DFT-PBEsol gives WRuIrRh in Pmmm a volume of 14.0 A^3/atom.
DFT-PBEsol predicts that tin(IV) oxide in P1 (remark: without LO-TO splitting) has a maximum zone-center phonon frequency (no LO-TO splitting) of 835 cm-1. When SnO2 (P42/mnm) is measured, the highest zone-centre phonon is 781 cm⁻¹ (Raman).
DFT-r2SCAN predicts that W3Mo5 in C2 (lattice parameters set to Ta3Mo5 values) has a computed electronic band gap of 0.00 eV.
DFT-r2SCAN predicts that Nb3VAu4 in I4/mmm has a magnetic moment per atom of 0.14 μB per atom.
DFT (LDA) predicts that SnGeSi2O8 in C2/m has a harmonic mean of the directional hole effective masses of 1.288 m0.
OFR2 gives ScZrIr2 in P4/mmm a density of electronic states g(E) within roughly 0.2 eV on either side of the Fermi level of 0.536 states/eV per atom and a Fermi velocity averaged over the Fermi surface of 4.562 10⁵ m/s.
DFT-PBEsol gives Ca2OBrI in C2/m a lowest Γ-point phonon frequency excluding acoustic modes (imaginary reported as negative) of 42.98 cm-1, a relative permittivity εr (electronic contribution, averaged over directions) of 3.623 and a long-wavelength refractive index n∞ averaged over polarisation directions of 1.903.
SevenNet-0 (machine-learned potential) gives K3RbZnAs2 in R3m a c44 of 5.13 GPa, a Poisson's ratio (Hill) of 0.298, a speed of sound (longitudinal, polycrystalline) of 2.953 km s⁻¹, a vt (polycrystal) of 1.584 km s⁻¹ and a θD from the mean sound velocity of 155.6 K.